{"compound": "Ag2AlCo4Sn", "space_group": "#123", "system": "m/n superlattice, m = 1, n = 1", "method": "PBEsol", "bulk elastic modulus [GPa]": 160}
{"compound": "AgCuInSc", "space_group": "#216", "method": "HSE12", "bulk elastic modulus [GPa]": 96}
{"compound": "CdInSi2Sr4", "space_group": "#25", "system": "m/n superlattice, m = 1, n = 1", "method": "PET-OMAD-S (machine-learned potential)", "bulk elastic modulus [GPa]": 33}
{"compound": "CoFe3NiPd", "space_group": "#6", "method": "PET-OMat-S (machine-learned potential)", "bulk elastic modulus [GPa]": 142}
{"compound": "AuCuIn2Pd6", "space_group": "#2", "system": "m/n superlattice, m = 2, n = 2", "method": "MACE-MPA-0 (machine-learned potential)", "bulk elastic modulus [GPa]": 131}
{"compound": "MoNi3Pd4", "space_group": "#115", "method": "PET-OMat-S (machine-learned potential)", "bulk elastic modulus [GPa]": 187}
{"compound": "AgAlCuFeS4", "space_group": "#3", "system": "m/n superlattice, m = 2, n = 2", "method": "SevenNet-l3i5 (machine-learned potential)", "remark": "not the ground state", "bulk elastic modulus [GPa]": 62}
{"compound": "MgS2Zn", "space_group": "#156", "system": "m/n superlattice, m = 3, n = 3", "method": "PBEsol", "bulk elastic modulus [GPa]": 67}
{"compound": "GeNiSi", "space_group": "#123", "system": "m/n superlattice, m = 2, n = 2", "method": "SevenNet-0 (machine-learned potential)", "bulk elastic modulus [GPa]": 124}
{"compound": "FePt2W", "space_group": "#123", "method": "PET-OMat-S (machine-learned potential)", "bulk elastic modulus [GPa]": 224}
{"compound": "AuCuNi4", "space_group": "#164", "system": "m/n superlattice, m = 1, n = 1", "method": "SevenNet-l3i5 (machine-learned potential)", "bulk elastic modulus [GPa]": 135}
{"compound": "Co2GeSnZn2", "space_group": "#8", "system": "m/n superlattice, m = 2, n = 2", "method": "MACE-MPA-0 (machine-learned potential)", "bulk elastic modulus [GPa]": 100}
{"compound": "GaNiSc", "space_group": "#74", "method": "PBEsol", "bulk elastic modulus [GPa]": 129}
{"compound": "AsPTa2", "space_group": "#44", "system": "m/n superlattice, m = 1, n = 1", "method": "PET-OMat-S (machine-learned potential)", "bulk elastic modulus [GPa]": 190}
{"compound": "MoW", "space_group": "#123", "system": "m/n superlattice, m = 3, n = 3", "method": "PET-OMAD-S (machine-learned potential)", "bulk elastic modulus [GPa]": 278}
{"compound": "Co8Cu2NbTa", "space_group": "#115", "system": "m/n superlattice, m = 1, n = 1", "method": "MACE-MPA-0 (machine-learned potential)", "bulk elastic modulus [GPa]": 216}
{"compound": "BiCaCu", "space_group": "#216", "method": "PBEsol", "bulk elastic modulus [GPa]": 55}
{"compound": "SiTiZr", "space_group": "#28", "system": "m/n superlattice, m = 2, n = 2", "method": "PBEsol", "bulk elastic modulus [GPa]": 130}
{"compound": "Fe2Ta3", "space_group": "#139", "method": "PET-OMat-S (machine-learned potential)", "bulk elastic modulus [GPa]": 195}
{"compound": "GeIr2NbSiTi", "space_group": "#187", "system": "m/n superlattice, m = 2, n = 2", "method": "PBEsol", "bulk elastic modulus [GPa]": 235}
{"compound": "CaGePd2Si", "space_group": "#107", "method": "MACE-MPA-0 (machine-learned potential)", "bulk elastic modulus [GPa]": 88}
{"compound": "SrY2Se2S2", "space_group": "P2/m", "system": "1 + 1 superlattice", "method": "PET-MAD-S 1.6+D3(BJ) (machine-learned potential)", "bulk elastic modulus [GPa]": 45}
{"compound": "GaN2Ti4Zn", "space_group": "#187", "system": "m/n superlattice, m = 1, n = 1", "method": "PET-OMAD-S (machine-learned potential)", "bulk elastic modulus [GPa]": 143}
{"compound": "CdSe2Zn", "space_group": "#156", "system": "m/n superlattice, m = 3, n = 3", "method": "PBEsol", "bulk elastic modulus [GPa]": 57}
{"compound": "AgAuIn4", "space_group": "#125", "system": "m/n superlattice, m = 1, n = 1", "method": "PET-MAD-S 1.6 (machine-learned potential)", "bulk elastic modulus [GPa]": 55}
{"compound": "GeSe2", "space_group": "I-42d", "method": "PET-MAD-S 1.6 (machine-learned potential)", "bulk elastic modulus [GPa]": 21}
{"compound": "AgMg2Ru", "space_group": "#123", "method": "PET-OMAD-S (machine-learned potential)", "bulk elastic modulus [GPa]": 101}
{"compound": "tiemannite (mercury(II) selenide)", "observed": "bulk modulus 50 GPa", "method": "r2SCAN", "bulk elastic modulus [GPa]": 50}
{"compound": "BCPt6Sr2", "space_group": "#99", "system": "m/n superlattice, m = 1, n = 1", "method": "PET-OMAD-S (machine-learned potential)", "bulk elastic modulus [GPa]": 164}
{"compound": "Pd5Ru", "space_group": "#65", "method": "SevenNet-0 (machine-learned potential)", "bulk elastic modulus [GPa]": 184}
{"compound": "BGaMn", "space_group": "#12", "method": "PBEsol", "bulk elastic modulus [GPa]": 202}
{"compound": "In2LiSnSr", "space_group": "#107", "method": "PET-OMat-S (machine-learned potential)", "bulk elastic modulus [GPa]": 30}